DFT results

NiAs-type AuSn (uniaxially strained by -0.75% along [0001]) was studied in LAK, where its average DOS within approximately ±0.2 eV of the Fermi level equals 0.325 states/eV per atom, its Fermi-surface average of vF equals 12.05 10⁵ m/s, its energy relative to the unstrained structure equals 0.293 meV atom⁻¹ and its uniaxial tensile stress (negative in compression) equals -0.657 GPa. monoclinic GaMg (space group C2/m) was studied in vdW-DF-cx, where its average DOS within approximately ±0.2 eV of the Fermi level equals 0.373 states/eV per atom and its Fermi-surface average of vF equals 10.78 10⁵ m/s. orthorhombic Ba2In4IrRu (space group Amm2) was studied in DFT-PBEsol, where its average DOS within approximately ±0.2 eV of the Fermi level equals 0.618 states/eV per atom. Ti5Zn3 (space group Cmmm) (on the lattice of Ti5Al3) was studied in TM, where its average DOS within approximately ±0.2 eV of the Fermi level equals 1.207 states/eV per atom. Within revTPSS, BaScIrO6 (space group P312) is found to have an average DOS within approximately ±0.2 eV of the Fermi level of 0.550 states/eV per atom, a spin polarisation in the vicinity of the Fermi level of 93.58 % and a largest on-site spin moment of 1.025 μB. hexagonal Ni7Pt (space group P-6m2) (-1.2% equibiaxial strain in (0001)) was studied in r2SCAN+rVV10, where its average DOS within approximately ±0.2 eV of the Fermi level equals 1.379 states/eV per atom, its spin polarisation in the vicinity of the Fermi level equals -78.14 % and its largest on-site spin moment equals 0.805 μB. hexagonal GaNiZr (space group P-62m) was studied in SCAN, where its average DOS within approximately ±0.2 eV of the Fermi level equals 0.339 states/eV per atom. orthorhombic CuLa2N3 (space group Immm) was studied in DFT (LDA), where its average DOS within approximately ±0.2 eV of the Fermi level equals 0.722 states/eV per atom and its largest on-site spin moment equals 0.000 μB. Mn2Ag3Al (space group P4mm) was studied in DFT-r2SCAN, where its average DOS within approximately ±0.2 eV of the Fermi level equals 0.366 states/eV per atom, its spin polarisation in the vicinity of the Fermi level equals -18.44 % and its largest on-site spin moment equals 4.119 μB. Within mBEEF, tetragonal CsFeSb (space group P4/nmm) is found to have an average DOS within approximately ±0.2 eV of the Fermi level of 0.658 states/eV per atom and a largest on-site spin moment of 2.932 μB. rhombohedral Ag4Pb (space group R-3m) was studied in DFT-r2SCAN, where its average DOS within approximately ±0.2 eV of the Fermi level equals 0.273 states/eV per atom. As measured, FeLaO3 (orthorhombic perovskite, Pnma) has an ordered moment of 4.6 μB (for Fe). Within DFT-r2SCAN, rhombohedral FeLaO3 (space group R-3c) is found to have an average DOS within approximately ±0.2 eV of the Fermi level of 0.176 states/eV per atom, a spin polarisation in the vicinity of the Fermi level of -17.60 % and a largest on-site spin moment of 3.915 μB. Within WC, tetragonal HgMoZr2 (space group P4/mmm) is found to have an average DOS within approximately ±0.2 eV of the Fermi level of 0.811 states/eV per atom and a Fermi-surface average of vF of 3.741 10⁵ m/s. Within DFT-PBEsol, Ag2Zn3In3 (space group R32) (remark: doubtful) is found to have an average DOS within approximately ±0.2 eV of the Fermi level of 0.207 states/eV per atom. monoclinic CGe2Ni2Y2 (space group C2/m) (at 12 GPa) was studied in DFT-r2SCAN, where its average DOS within approximately ±0.2 eV of the Fermi level equals 0.623 states/eV per atom. cubic NSnY3 (space group Pm-3m) was studied in DFT-PBEsol (remark: doubtful: two programs disagree under PBEsol), where its average DOS within approximately ±0.2 eV of the Fermi level equals 0.561 states/eV per atom.